At the HSE06 level, LaPdAg2 in R3m (cell parameters taken from LaPdCu2) shows a lowest zone-center optical phonon frequency (negative if imaginary) of 85.40 cm-1.
At the PET-OMat-S (machine-learned potential) level, Li2CdSnSe2Te2 in C2 shows a formation energy from the elements of -0.69 eV/atom.
According to LAK, Cs4BeSb2 in R-3m (cell parameters taken from Cs4BeAs2) has a computed energy gap of 1.68 eV.
According to LDA, TaNb2Hg6In3 in Cmmm has a mean density of states in a window of roughly ±0.4 eV centred on EF of 0.561 states/eV per atom.
At the HSE06 level, TiMnAlGa in I4/mmm (remark: doubtful) shows a volume per atom of 15.7 Å3/atom.
According to r²SCAN0, BiSbGeO5 in Cm (uniaxially strained by +0.8% along [001]) has a volume per atom of 14.4 Å3/atom.
At the HSE06+D3 level, ZrTeS4 in P2/m ([100]–[010] shear strain: +3.6%) shows a computed energy gap of 1.51 eV.
According to HSE06, BaHfN2 in I-42d (cell parameters taken from BaTiN2) has a computed energy gap of 3.29 eV. Experiment gives unstrained BaHfN2 (P4/nmm) a band gap of 2.17 eV (polycrystal, optical absorption edge).
According to HSE06, Ca2HfZrAs4 in P2/m has a formation energy from the elements of -1.33 eV/atom.
At the SevenNet-0 (machine-learned potential) level, ZnZrO3 in Pnma shows a K0 of 166 GPa.
At the PET-OMAD-S (machine-learned potential) level, ScAgTe2 in P-421m shows a volume per atom of 25.4 Å3/atom.
At the r2SCAN level, TaWSi2C4 in P3m1 shows a formation energy from the elements of 0.03 eV/atom.